Simulation summary

crystal & symmetry & functional & volume [Å³ per atom] & lab value \\
\hline
tetragonal BiBr4Cl2Cs2In & I4/mmm & PET-OMat-S (machine-learned potential) & 41.4 & - \\
orthorhombic As4Ga2In3Sb & Imm2 & DFT (PBE) & 29.0 & - \\
orthorhombic HfS4Sn & Imma & DFT (PBE) & 24.1 & - \\
MnP-type nickel germanide & - & DFT (PBEsol) & 13.1 & volume = 13.40 Å³/atom (diffraction) \\
orthorhombic MoReS4 & Pmmn & rev-vdW-DF2 & 17.6 & - \\
monoclinic ordered SnS1.5Se0.5 & C2/m & DFT-LDA & 22.4 & - \\
monoclinic ordered FeTe1.5Se0.5 & Pm & r2SCAN meta-GGA & 20.1 & - \\
MnFeCo & P3m1 & PET-OMat-S (machine-learned potential) & 10.3 & - \\